First-principles data

Compound & Symmetry & Case & Functional & Result & observed \\
\hline
trigonal In$_3$GaSe$_3$S & P3m1 & Sb incorporated on the Se sublattice (site 1 of 3), 1 out of 12 & PET-OMat-S+D3(BJ) (machine-learned potential) & substitution energy 1.93 eV & - \\
monoclinic Ta$_2$Nb$_4$C$_3$ & C2/m & (110) face, 11.9 Å slab & PET-OMAD-S (machine-learned potential) & surface energy per unit area 2.99 J m⁻² & - \\
hexagonal close-packed Y & - & - & SevenNet-0 (machine-learned potential) & volume 32.5 Å³/atom & volume 33.79 Å³/atom (diffraction) \\
hexagonal Nb$_5$C$_2$N$_3$ & P$\bar{6}$m2 & neutral N antisite on the C site, 40-atom supercell, elemental reference states & PET-MAD-S 1.6 (machine-learned potential) & defect formation energy -2.23 eV & - \\
monoclinic ordered Ge$_{0.25}$Si$_{0.75}$O$_2$ & C2 & - & DFT (PBE) & a-axis length 7.206 Å; unit cell dimension b 7.203 Å; unit cell dimension c 7.106 Å; conventional-cell β 90.29 degrees & - \\
TaSi$_2$ & - & slab model of the (0001) surface, ~11 Å thick, outermost Ta replaced by Mo & DFT (PBE) & D(E) averaged from about 0.2 eV below to about 0.2 eV above E$_F$ 0.574 states/eV per atom & - \\
orthorhombic SrCaTiSnO$_6$ & Pmmm & - & DFT (PBE) & volume 12.8 Å³/atom & - \\
monoclinic ordered NbAs$_{1.5}$P$_{0.5}$ & Cm & (010) face, 6.7 Å slab & DFT (r2SCAN) & mean NN distance 2.514 Å; z$_{max}$ − z$_{min}$ of the slab's atomic positions 5.257 Å; minimum nearest-neighbour distance 2.445 Å & - \\
TaTi3Si4 & Pmmm & Sn substituting for Si (site 2 of 2), 6.25% Sn & optB88-vdW & D(E) averaged from about 0.4 eV below to about 0.4 eV above E$_F$ 0.597 states/eV per atom & - \\
monoclinic Ba$_3$SrHg$_2$Bi$_4$ & Cm & - & MACE-MPA-0 (machine-learned potential) & polycrystalline transverse sound velocity 1.185 km/s; Debye temperature (elastic) 115.2 K & - \\
LuAuSn & - & (110) film, about 7 Å thick & DFT (r2SCAN) & D(E) averaged from about 0.2 eV below to about 0.2 eV above E$_F$ 0.900 states/eV per atom & - \\
Mo4S5SeTe2 & P3m1 & neutral Te interstitial, 36-atom cell, from the pure elements & rev-vdW-DF2 & defect formation energy 2.36 eV & - \\